formula, space group, case, theory, calculated band gap [eV], observed
AgLi4NBr2, No. 166, at the lattice parameters of NaLi4NBr2, HSE06 hybrid DFT, 1.53, -
WMoPtAl, No. 216, at the lattice parameters of WMoNiAl, r2SCAN meta-GGA, 0.00, -
Cs4SeTe, No. 123, -, HSE06 hybrid DFT, 2.57, -
VPbO2, No. 166, "under uniaxial strain of +3% in the [1-100] direction, other dimensions fixed", DFT (PBEsol), 0.00, -
GaAlPAs, No. 160, -, HSE06 hybrid DFT, 2.12, -
CdHgTe2, P-4m2, 3 + 3 superlattice, evGW0@r2SCAN, 0.56, -
Ti2Pt2NiCuZn2, No. 115, -, DFT-LDA, 0.00, -
Nb4Ir, No. 87, -, HISS, 0.00, -
Nb6Cd3Ag, Amm2, -, HSE06 hybrid DFT, 0.00, -
MgZn2SSe2, No. 36, -, HSE06 hybrid DFT, 3.08, -
La4AsPBr4, C2/m, -, HSE06+D3(BJ), 0.00, -
SrMgRh2Ge2, No. 164, -, PBEsol+DMFT, 0.00, -
La2RuCuZn4, Amm2, -, HSE06 hybrid DFT, 0.00, -
Sc2Se2Te, No. 71, under 4 GPa, LAK, 1.00, -
wurtzite zinc telluride, -, +3% [0001] uniaxial strain, DFT-LDA, 1.14, "ZnTe (P63mc): band gap 2.3 eV (nanostructure, micro-photoluminescence of single nanowires at room temperature)"
zinc-blende boron nitride, -, +3.6% [001] uniaxial strain, AM05, 3.91, "unstrained BN (cubic (zincblende), F-43m): band gap 6.0 eV (indirect)"
Ca2SrZr2O7, No. 139, -, HSE06 hybrid DFT, 4.60, -
Al5P2As3, No. 119, under 3 GPa, HSE06 hybrid DFT, 2.06, -
sodium tellurate, No. 139, -, HSE06 hybrid DFT, 3.13, -
TiV5, No. 10, -, BEEF-vdW, 0.00, -
Tl2Al2SeTe3, No. 156, -, optB86b-vdW, 0.00, -
Zr3TiO, Pm-3m, -, HSEsol+SOC, 0.00, -
orthorhombic LaYO3, Pnma, at 3 GPa, HSE06 hybrid DFT, 6.35, -
Ag3Au3TaNbS8, No. 21, -, r2SCAN-L, 1.09, -